First-principles data

BaSr2O3 (Immm) / r2SCAN / volume per atom 18.5 Å³/atom
orthorhombic Nb5Al (Cmmm, No. 65) / r2SCAN / volume per atom 17.6 Å³/atom
cubic MnFeCo2 (Fm-3m, No. 225) / r2SCAN / volume per atom 11.5 Å³/atom
orthorhombic Rh3Sb (Pmmn, No. 59) / r2SCAN / volume per atom 15.2 Å³/atom
LiLuF4 (I41/a) / PBE0 / volume per atom 11.6 Å³/atom
AgBSe2 (C2) / r2SCAN+rVV10 / volume per atom 18.7 Å³/atom
orthorhombic AgPtSbS3 (P212121, No. 19) / r2SCAN+rVV10 / volume per atom 21.2 Å³/atom
tetragonal Lu2Au2In (P4/mbm, No. 127) / r2SCAN / volume per atom 22.1 Å³/atom
monoclinic RhAuBi4 (P21/c, No. 14) / r2SCAN+rVV10 / volume per atom 25.9 Å³/atom
Gd6WO12 (R-3) / HSE06 / volume per atom 14.1 Å³/atom
Cs3Cu3P2 (R-3m) / r2SCAN / volume per atom 28.9 Å³/atom
Fe6CoSi (R-3m) / r2SCAN / volume per atom 11.5 Å³/atom
orthorhombic Rh2SnSi (Pmmn, No. 59) / r2SCAN / volume per atom 16.5 Å³/atom
cubic Ti3AlC4 (Pm-3m, No. 221) / r2SCAN / volume per atom 10.0 Å³/atom
orthorhombic Dy3Pt5Ga6 (Immm, No. 71) / r2SCAN / volume per atom 17.7 Å³/atom
Pb2Cd3O7 (Cmc21) / r2SCANh / volume per atom 13.5 Å³/atom
rhombohedral PdTi3Se6 (R-3, No. 148) / r2SCAN+rVV10 / volume per atom 20.3 Å³/atom
Mg3Ag3Ga8 (Immm) / r2SCAN / volume per atom 17.8 Å³/atom
tetragonal MgNi4Al8 (I4/mmm, No. 139) / r2SCAN / volume per atom 13.8 Å³/atom
monoclinic Ag3SbSe2S2 (C2, No. 5) / HSE06 / volume per atom 26.2 Å³/atom
cubic Sc4C3 (I-43d, No. 220) / r2SCAN / volume per atom 13.3 Å³/atom
tetragonal Bi2O2Se (I4/mmm, No. 139) / r2SCAN / volume per atom 18.6 Å³/atom; vs observed: volume 18.49 Å³/atom (diffraction)
monoclinic Sc3As2S (C2/m, No. 12) / r2SCAN+rVV10 / volume per atom 19.4 Å³/atom
cubic ZrRh2Cu (Fm-3m, No. 225) / r2SCAN / volume per atom 15.0 Å³/atom
trigonal LaRhTeO6 (P-31c, No. 163) / r2SCAN+rVV10 / volume per atom 13.6 Å³/atom
CaAgInSe3 (Cm) / r2SCAN+rVV10 / volume per atom 29.9 Å³/atom
orthorhombic SrCaSi (Pnma, No. 62) / optB86b-vdW / volume per atom 29.5 Å³/atom; vs observed: volume 30.63 Å³/atom (diffraction)
trigonal HfAl4C4 (P-3m1, No. 164) / r2SCAN / volume per atom 11.7 Å³/atom
monoclinic Y4C7 (P21/c, No. 14) / HSE06 / volume per atom 14.4 Å³/atom
Y2CuGe4O12 (P-1) / r2SCAN+U / volume per atom 13.2 Å³/atom
tetragonal CaCe(PO4)2 (I-4m2, No. 119) / r2SCAN+rVV10 / volume per atom 12.2 Å³/atom
Pt3Bi2Se2 (C2/m) / r2SCAN / volume per atom 23.1 Å³/atom